Simulation summary

formula, space group, system, method, result, experiment
ordered AlAs₀.₅P₀.₅, Pmmm, periodic 3/3 multilayer, DFT-PBE, crystal density 3.799 g/cc; mean nearest-neighbour (NN) spacing 2.547 Å; lattice parameter a 3.636 Å; b 5.199 Å; c-axis length 11.09 Å; mean bond length at the P site for 6-fold coordination 2.551 Å, -
cubic perovskite caesium cadmium fluoride, -, -, DFT-PBEsol, crystal density 5.615 g/cc; mean nearest-neighbour (NN) spacing 2.421 Å; lattice parameter a 4.471 Å; mean bond length at the Cd site for 6-fold coordination 2.236 Å, "density = 5.639 g/cm³ (perovskite (cubic), 298 K, X-ray), a = 4.47 Å"
ordered Mg₀.₅Cd₀.₅GeAs₂, P222₁, periodic 2/2 multilayer, DFT-r2SCAN, crystal density 4.837 g/cc; mean nearest-neighbour (NN) spacing 2.489 Å; lattice parameter a 5.962 Å; b 11.21 Å; c-axis length 5.978 Å; mean bond length at the Cd site for 4-fold coordination 2.648 Å, -
ordered Hf₀.₅Zr₀.₅C, P-6m2, -, DFT-PBE, crystal density 9.533 g/cc; mean nearest-neighbour (NN) spacing 2.333 Å; lattice parameter a 3.357 Å; c-axis length 5.242 Å; mean bond length at the C site for 6-fold coordination 2.340 Å, -